Cu2AlGaO4 (P-3m1), Na substituting for Cu, 1 in 8 / DFT (PBE) / a 2.958 Å / unit-cell parameter c 11.58 Å / average bond length at the dopant site (2 nearest neighbors) 2.052 Å / relative change in mean atomic volume 1.521 %
Ta2MoWSe8 (Imm2), Sb substituting for Se (site 2 of 4), 12.5% Sb / PBE+D3(BJ) / density of states within about 0.4 eV of the Fermi energy 0.347 states/eV per atom
Zn2GeO4 (I-42d), (110) surface, 10.1 Å film / DFT (PBEsol) / avg. NN distance r_NN 1.795 Å / film thickness measured between the outermost atomic centers 9.885 Å / shortest interatomic distance d_min 1.709 Å
MgCdZn2Sn2O8 (Pm, monoclinic) / DFT (PBE) / CBM effective mass 0.21 m₀
RhPt (R-3m) / DFT (PBEsol) / cell volume per atom 14.3 Å^3/atom
InGaSe2 (P3m1, trigonal), ultrathin sheet, thickness of 4 layers / DFT (LDA) / energy of cleavage 0.16 J/m^2
B2 TiZn (Pm-3m), (110) surface, 6.6 Å film / DFT (PBEsol) / γ_surf 2.08 J/m^2
Ti2SiGe (C2/m, monoclinic) / DFT (LDA) (remark: doubtful) / average electron speed at the Fermi level 3.386 10⁵ m/s
Ni4GeSi (Pmn21) / DFT (PBEsol) / density of states within about 0.4 eV of the Fermi energy 0.437 states/eV per atom
TiNb2MoSi8 (C222, orthorhombic), Ge substitutional on Si (next to 1 Mo, 3 Nb, 9 Si and 1 Ti), 1 of 16 replaced / PET-OMat-S (machine-learned potential) / substitutional energy 0.45 eV
Hf2ZrTiO8 (P2), neutral Zr-on-Hf antisite (site 2 of 2), 36-atom cell, from the pure elements / revTPSS (remark: doubtful: it includes the strain energy of another functional's geometry) / energy of formation 0.39 eV
diamond-cubic Ge (Fd-3m) / DFT (PBEsol) / cell volume per atom 22.8 Å^3/atom; vs measured: volume = 22.64 Å³/atom (298 K, diffraction)
HfZr3 (P63/mmc, hexagonal), (0001) surface plane, 10.2 Å thick film / revPBE / density of states within about 0.2 eV of the Fermi energy 1.457 states/eV per atom
WReS4 (C2/m, monoclinic) / rev-vdW-DF2 / density of states within about 0.4 eV of the Fermi energy 0.416 states/eV per atom
In2GaN3 (P3m1, trigonal), Cd substitutional on Ga (site 1 of 2), 1 of 6 replaced / DFT (PBEsol) / a 3.434 Å / unit-cell parameter c 16.68 Å / average bond length at the dopant site (4 nearest neighbors) 2.267 Å / relative change in mean atomic volume 1.325 %
SnPb3O4, ultrathin sheet / r2SCAN+rVV10 (remark: doubtful: it includes the strain energy of another functional's geometry) / ΔH_f -1.31 eV per atom